{"formula": "Al₈IrY₂", "sg": "P4/mmm, tetragonal", "xc": "r2SCAN meta-GGA", "magnetization M [μ_B/atom]": 0.00}
{"formula": "Zr₆CO₂ (0001)", "sg": "P-31m, trigonal", "xc": "r2SCAN meta-GGA", "γ_surf [J/m^2]": 1.60}
{"formula": "GaK₃Se₃", "sg": "P2₁/c, monoclinic", "xc": "r2SCAN meta-GGA", "calculated Eg^dir [eV]": 2.84}
{"formula": "Mo₁₇CrN₃₆ (11-20)", "sg": "R3m, rhombohedral", "case": "no spin", "xc": "r2SCAN meta-GGA", "E_vac − EF [eV]": 3.31}
{"formula": "olivine-type Cd₂GeO₄", "xc": "the study of doping limits (r2SCAN, against HSE06's band edges)", "p-type doping limit above the VBM [eV]": 1.01}
{"formula": "Cu₂Sr₅O₈", "sg": "I4/mmm, tetragonal", "xc": "r2SCAN meta-GGA", "ρ_calc [g/cm3]": 5.43, "E_compound − E_competing phases [meV/atom]": 36, "crystal binding energy relative to isolated atoms [eV/atom]": 4.90}
{"formula": "Ta₁₅RuAg₁₆O₄₈", "sg": "R-3, rhombohedral", "xc": "r2SCAN meta-GGA", "V/N [A^3/atom]": 12.1}
{"formula": "Zn₂NBr", "sg": "Pnma, orthorhombic", "xc": "r2SCAN+rVV10", "ρ_calc [g/cm3]": 5.24, "E_compound − E_competing phases [meV/atom]": -100, "crystal binding energy relative to isolated atoms [eV/atom]": 2.93}
{"formula": "CsBi2CuS4", "sg": "Cmc21", "xc": "r2SCAN+rVV10", "V/N [A^3/atom]": 25.9, "measured": "volume = 26.35 Å³/atom (diffraction)"}
{"formula": "Nd2CuTe4", "sg": "P21", "case": "(10-1) surface", "xc": "r2SCAN meta-GGA", "γ_surf [J/m^2]": 0.51}
{"formula": "Ga₃InN₄", "sg": "Cm, monoclinic", "case": "Ni_Ga center", "xc": "the study of a defect (r2SCAN, against HSE06's band edges)", "defect formation energy for a midgap Fermi level, minimized over the allowed atomic chemical potentials [eV]": 2.44}
{"formula": "CrZnP₂O₇", "sg": "P-1, triclinic", "xc": "r2SCAN+U", "remark": "the magnetic order is undecided", "maximum on-site magnetic moment [Bohr magnetons]": 3.10, "magnetization [T]": 0.38, "energetic preference for ferromagnetism over the lowest-lying alternative ordering [meV per magnetic atom]": -1}
{"formula": "NbTa₃C₄ (201)", "sg": "Cmmm, orthorhombic", "xc": "r2SCAN meta-GGA", "ΔE_ads of undissociated H₂ at the r²SCAN level [eV]": -0.11}
{"formula": "Fe₃ZrSi₂ (100)", "sg": "C2/m, monoclinic", "xc": "r2SCAN meta-GGA", "γ_surf [J/m^2]": 2.04}
{"formula": "Ni₄Ca₃As₄ (001)", "sg": "Immm, orthorhombic", "case": "slab: large", "xc": "RPBE", "E_ads(C) from RPBE [eV]": 3.085}
{"formula": "PbNbHf₂", "sg": "P4/mmm, tetragonal", "xc": "r2SCAN meta-GGA", "ΔHf [eV/atom]": -0.12}
{"formula": "Gd2MoO6", "sg": "C2/c", "xc": "r2SCAN+U", "V/N [A^3/atom]": 13.2}
{"formula": "ScLuO₂", "sg": "R-3m, rhombohedral", "xc": "r2SCAN meta-GGA", "magnetization M [μ_B/atom]": 0.00}
{"formula": "In₄CdP₄Se", "sg": "R3m, rhombohedral", "xc": "the study of doping limits (r2SCAN, against HSE06's band edges)", "EC − EF at the n-type doping limit [eV]": -0.201, "p-type doping limit above the VBM [eV]": 0.48}
{"formula": "V₃NbO₈", "sg": "Cm, monoclinic", "xc": "r2SCAN+U", "calculated energy gap [eV]": 1.08}
{"formula": "Ni₆La₂Ca", "sg": "P-3m1, trigonal", "xc": "r2SCAN meta-GGA", "magnetization M [μ_B/atom]": 0.00}
{"formula": "CuHg2AlS4", "sg": "I-42m", "xc": "HSE06 hybrid DFT", "calculated Eg^dir [eV]": 1.48, "calculated fundamental gap including spin–orbit effects [eV]": 1.46, "ρ_calc [g/cm3]": 5.83, "E_compound − E_competing phases [meV/atom]": 19}
{"formula": "Ca5Ni2Sb", "sg": "I4/mcm", "xc": "DFT (PBEsol)", "magnetization M [μ_B/atom]": 0.00}
{"formula": "IrFe₃", "sg": "Fm-3m, cubic", "xc": "r2SCAN meta-GGA", "shear modulus [GPa]": 94, "modulus of elasticity [GPa]": 247}
{"formula": "SnCaBa", "sg": "Pnma, orthorhombic", "xc": "HSE06 with spin-orbit coupling where it matters, at 300 K", "valence-band DOS effective mass md* from HSE06 [m0]": 1.56}
{"formula": "MoBi₁₄O₂₄", "sg": "P1, triclinic", "xc": "r2SCAN meta-GGA", "ΔHf [eV/atom]": -1.39}
{"formula": "Pt5B2", "sg": "C2/c", "case": "(110) surface", "xc": "r2SCAN+rVV10", "γ_surf [J/m^2]": 1.99}
{"formula": "NbCu₃Se₄", "sg": "I-42m, tetragonal", "xc": "HSE06 hybrid DFT", "calculated energy gap [eV]": 0.90, "measured": "NbCu3Se4 (P-43m): band gap = 2.13 eV (optical)"}
{"formula": "ZrLuCN", "sg": "P4/mmm, tetragonal", "case": "neutral V_N center, N-rich", "xc": "r2SCAN meta-GGA", "formation energy [eV]": 3.61}
{"formula": "PtPd₅CrTe₂ (001)", "sg": "I4mm, tetragonal", "xc": "r2SCAN meta-GGA", "γ_surf [J/m^2]": 0.43}
{"formula": "Ni2B", "sg": "I4/mcm", "xc": "r2SCAN meta-GGA", "shear modulus [GPa]": 114, "modulus of elasticity [GPa]": 300}
{"formula": "GeSiS₄", "sg": "I-4, tetragonal", "xc": "HSE06 hybrid DFT", "calculated Eg^dir [eV]": 3.78}